ScMn6Sn6 (P6/mmm), spins alternating (0001) planes / LDA (VWN) / magnetic moment per atom: 0.00 μB/atom
K3As (P63/mmc, #194), on the lattice of K3P / DFT (LDA) / bulk modulus K: 23 GPa
Ga3AlO6 (Cm), -2.4% biaxial strain in the (100) plane, other dimensions held / MACE-MPA-0 (machine-learned potential) / E_strain: 15.65 meV/atom / average in-plane normal stress (+ tensile, − compressive): -10.31 GPa
h-BN (P63/mmc, #194), +3% uniaxial strain along [1-100], other dimensions held / GFN1-xTB (tight binding) / computed Eg: 3.23 eV; vs experiment: unstrained BN (hexagonal layered, P63/mmc): band gap 6.08 eV (two-photon excitation spectroscopy)
Lu4Ag2LiCuS8 (Cm, #8), -2.25% biaxial strain in the (001) plane / PBEsol+D3(BJ) / hole effective mass (harmonic mean over directions): 0.435 m₀
MgZn5O6 (Cm, #8), -1.6% biaxial strain in the (001) plane / HSE06@PBE / computed Eg: 2.82 eV
Sb2WO6 (Aea2, #41), -1% biaxial strain in the (001) plane / MACE-MPA-0+D3(BJ) (machine-learned potential) (remark: doubtful: it relaxed to a cell whose proportions differ from the given one's by over 8%) / volume per atom: 14.0 Å³ per atom; vs experiment: unstrained Sb2WO6 (P-1): volume 14.04 Å³/atom (295 K, diffraction)
trigonal Se (P3221, #154), +2% uniaxial strain along [0001], other dimensions held / optB88-vdW / effective mass of electrons: 0.11 m₀